crystal	symmetry	system	method	remark	volume [Å^3/atom]	experiment
Pb3SnTe4	Pm-3m, no. 221	-	LDA	-	31.8	-
H2HgNCl	Pmma	-1% uniaxial strain along [010]	r2SCAN+D3(BJ)	-	15.0	-
CHfSbTa	P63mc, no. 186	-	r2SCAN+rVV10	-	16.4	-
BCu2InSe4	I-4, no. 82	-	HSEsol	-	20.1	-
Cu2Ni	P-3m1, no. 164	+0.75% uniaxial strain along [11-20]	HSE06	-	11.4	-
AgLa2LiO2Se2	P-4m2, no. 115	-	PBEsol	-	18.8	-
Pb2SeTe	P4/nmm, no. 129	-	r2SCAN	-	32.3	-
AlAs2In2Sb	I-4m2, no. 119	-	r2SCAN+D3(BJ)	-	28.0	-
pseudocubic P4Si3	P-43m, no. 215	-	vdW-DF	-	20.0	-
AlAs4In4P	Imm2, no. 44	+1% uniaxial strain along [100]	r2SCAN+D4	-	26.6	-
AlMgMn2Sc	I-4m2, no. 119	-	PET-OMat-S (machine-learned potential)	-	17.1	-
Ge5SiSn4	Imm2, no. 44	-2% biaxial strain in the (010) plane	GFN1-xTB (tight binding)	-	26.6	-
Mn4Pd3Pt	I4/mmm, no. 139	-1.2% uniaxial strain along [100]	PBEsol	-	13.9	-
AuPdRhZr	Pmmm, no. 47	-	PET-MAD-S 1.6 (machine-learned potential)	-	16.3	-
O2PbV	R-3m, no. 166	-	HSE06	-	14.4	-
Hg3S2Se	C2/c	-	PBEsol	-	24.7	-
F3Li2Na	Immm, no. 71	-	r2SCAN+SOC	-	9.8	-
Ba3Nb2O9Sr	P-3m1, no. 164	-2.4% biaxial strain in the (0001) plane	PBEsol	-	15.1	unstrained Ba3Nb2O9Sr (P63/mmc): volume 16.33 Å³/atom (diffraction)
RbLuIn2I6	R3	-	r2SCAN	-	47.6	-
Cu3Au-type MnNi3	-	-2% uniaxial strain along [110]	HSE12s	doubtful	13.3	unstrained MnNi3 (Pm-3m): volume 11.60 Å³/atom (diffraction)
yttrium selenide fluoride (YSeF)	P63mc, no. 186	-	PET-MAD-S 1.6 (machine-learned potential)	-	20.9	YSeF (Pnma): volume 21.28 Å³/atom (diffraction)
Hg2MgSe5Zn2	I-4m2, no. 119	-	r2SCAN	-	26.0	-
CuLiMgSe4Sn	I-4, no. 82	-	PBEsol	-	24.3	-
Ga3Rh	Pm-3m, no. 221	-	PET-OMat-S (machine-learned potential)	-	15.4	Ga3Rh (Cmc21): volume 15.56 Å³/atom (diffraction)